Simulation summary

At the r²SCAN level, AgScSnS4 [Imma, no. 74] shows a volume per atom of 22.3 Å3/atom. At the r²SCAN level, Li2HgSe2 [I4/mmm, no. 139] shows a volume per atom of 23.9 Å3/atom. According to AM05, YSc3 [P6_3/mmc, no. 194] has a volume per atom of 25.6 Å3/atom. At the r²SCAN level, HfVN2 [I4_1/amd, no. 141] (remark: not the ground state) shows a volume per atom of 10.7 Å3/atom. At the r²SCAN level, TiTaHfAl5 [P4/mmm] shows a volume per atom of 16.6 Å3/atom. According to HSE06, WAl2 [Cmcm, no. 63] (P = 3 GPa) has a volume per atom of 14.7 Å3/atom. In the lab, Rb2ZrCl6 (Fm-3m) shows a volume of 29.29 Å³/atom (diffraction). At the HSE06 level, Rb2ZrCl6 [R-3, no. 148] shows a volume per atom of 30.8 Å3/atom. According to r²SCAN, Bi5SbO8S [P1, no. 1] has a volume per atom of 19.0 Å3/atom. Experimentally, VP (P63/mmc) has a volume of 13.62 Å³/atom (diffraction). According to PET-MAD-S 1.6 (machine-learned potential), VP [P-6m2, no. 187] has a volume per atom of 13.2 Å3/atom. In experiments on TiNiSi (Pnma), the volume is 13.19 Å³/atom (diffraction). According to SOGGA, TiNiSi [P6_3mc, no. 186] has a volume per atom of 13.0 Å3/atom. At the LDA level, PbB2HfSe6 [R-3, no. 148] shows a volume per atom of 23.9 Å3/atom. At the GGA-PBEsol level, TiCo4Al3 [I4/mmm, no. 139] shows a volume per atom of 11.6 Å3/atom. According to PET-OMat-S (machine-learned potential), La2AsTe [P4/mmm] has a volume per atom of 31.8 Å3/atom. According to r²SCAN+SOC, Ag2HgSnS4 [I-42m, no. 121] (ε_[001] = +1%, uniaxial) has a volume per atom of 24.7 Å3/atom. At the GGA-PBEsol level, AgS [C2/m, no. 12] shows a volume per atom of 18.6 Å3/atom. According to r²SCAN, CuGaAl [P4/nmm, no. 129] has a volume per atom of 15.7 Å3/atom. At the GGA-PBEsol level, ordered Sc2Se2.5S0.5 [Pm, no. 6] shows a volume per atom of 23.3 Å3/atom. According to PET-MAD-S 1.6 (machine-learned potential), CdHgZnTe3 [P3m1, no. 156] has a volume per atom of 33.0 Å3/atom. According to HSE06, Mg2HgZn3Te6 [P3m1] has a volume per atom of 31.6 Å3/atom. At the HSEsol level, Sr3GaO [Pm-3m] shows a volume per atom of 26.4 Å3/atom. According to HSE12s, ordered LaIn0.5Ga1.5Al2 [Amm2, no. 38] (ε_[001] = +0.8%, uniaxial) has a volume per atom of 21.5 Å3/atom. When GeBi2Te4 (R-3m) at ambient pressure is measured, the volume is 29.61 Å³/atom (diffraction). At the GFN1-xTB (tight binding) level, GeBi2Te4 [R-3m, no. 166] (P = 1.5 GPa) shows a volume per atom of 27.6 Å3/atom. At the r²SCAN level, ordered Cd0.4Hg0.4Zn0.2S0.2Te0.8 [Cm, no. 8] shows a volume per atom of 31.7 Å3/atom. At the PET-MAD-S 1.6 (machine-learned potential) level, ordered Hf0.5Ti0.5O2 [P2_1/m, no. 11] shows a volume per atom of 18.0 Å3/atom.